Computed values

[r²SCAN] ordered Sc0.5In0.5N in Pmm2, no. 25: E_f = -1.05 eV per atom
[GGA-PBE] Cu2AlGaO4 in P-3m1, neutral O interstitial, 32-atom cell, from the pure elements (remark: doubtful: it includes the strain energy of another functional's geometry): defect formation enthalpy ΔHf = 0.80 eV
[PBE0@PBE] Pb6S3SeTe2 in P2/m, no. 10, (110) surface plane, 7.6 Å film: ionization potential (IP) = 5.65 eV
[r²SCAN] ordered PdSi0.25Ge0.75 in P21/m, no. 11, Au_Pd defect (site 2 of 4), 12.5% Au: DOS near EF (about ±0.4 eV) = 0.295 states/eV per atom
[MACE-MPA-0+D3(BJ) (machine-learned potential)] In6WO12 in R-3, no. 148: mean atomic volume = 12.7 Å^3/atom; vs lab value: volume = 12.19 Å³/atom (diffraction)
[SevenNet-l3i5 (machine-learned potential)] Ni3In2Bi2 in C2/m, no. 12: E_f = -0.07 eV per atom
[GGA-PBE] Mg3FeB8 in Cmmm, neutral Mg vacancy (site 2 of 2), 24-atom cell: average displacement of first-nearest-neighbor atoms away from the defect site = -0.011 angstrom, maximum change in position of a host atom = 0.079 angstrom
[AM05] Hf2TiSnO8 in P2, no. 3 (remark: doubtful): conduction-band effective mass = 1.25 m_e
[PBE+rVV10L] CoFe, (100) film, about 8 Å thick, with Pt for the outermost Fe: DOS near EF (about ±0.2 eV) = 1.067 states/eV per atom, max. atomic spin moment ms = 2.785 μ_B
[LDA] GeSb2Te4 in R3m, no. 160, 2D form, 1 layer (remark: doubtful): ionization potential (IP) = 4.68 eV
[r²SCAN] ordered Ta0.5Nb0.5S4 in P422, no. 89: unit cell dimension a = 5.532 angstrom, c-axis lattice parameter = 6.160 angstrom
[GGA-PBEsol] Ga2AlP3 in I-4m2, no. 119, (100) surface plane, 5.8 Å film: ionization potential (IP) = 5.50 eV